DFT results

Rh-Cu compound Rh3Cu7 in C2/m, monoclinic; PET-MAD-S 1.6 (machine-learned potential); volume 12.3 Å³ per atom
Ti4MnCo5 in P4/mmm; DFT-PBEsol; volume 12.4 Å³ per atom
Cs3Ag3AsP in R3m; DFT-r2SCAN; volume 32.7 Å³ per atom
Y3NpSb4 (yttrium neptunium antimonide) in Pm-3m, cubic; DFT-PBEsol; volume 28.6 Å³ per atom
Mg2Co2Si (magnesium cobalt silicide) in P4/mbm, tetragonal; DFT-PBEsol; volume 13.9 Å³ per atom
Pb4Sn2S2TeSe3 in Cm, monoclinic; DFT-HSE06; volume 28.9 Å³ per atom
Mg-La-Sc compound Mg3La4Sc in P4/mmm, tetragonal; DFT-r2SCAN; volume 31.4 Å³ per atom
Al2SbBi in I-42d, tetragonal; DFT-PBEsol; volume 30.5 Å³ per atom
Na2TiF6 (sodium hexafluorotitanate) in P-31m, trigonal; MS0; volume 12.7 Å³ per atom [experimental value: Na2TiF6 (P-3m1): volume 13.93 Å³/atom (diffraction)]
AuCuAgIn4 in P1; DFT-PBEsol; volume 20.8 Å³ per atom
CaZnSbH in R-3m, rhombohedral; DFT-r2SCAN; volume 20.9 Å³ per atom
Cd2Zn2S3Se in Cm, monoclinic; Stillinger-Weber (force field); volume 23.0 Å³ per atom
Ra2ScSbO6 in Fm-3m, cubic; PET-MAD-S 1.6 (machine-learned potential); volume 14.6 Å³ per atom
TiIrGe (titanium iridium germanide) in Pnma, orthorhombic; HSE12; volume 15.0 Å³ per atom
BaSrCu3O5 in Amm2; DFT-r2SCAN; volume 14.1 Å³ per atom
Al2GaTe3 (aluminum gallium telluride) in C2/m, monoclinic; PET-OMat-S (machine-learned potential); volume 25.7 Å³ per atom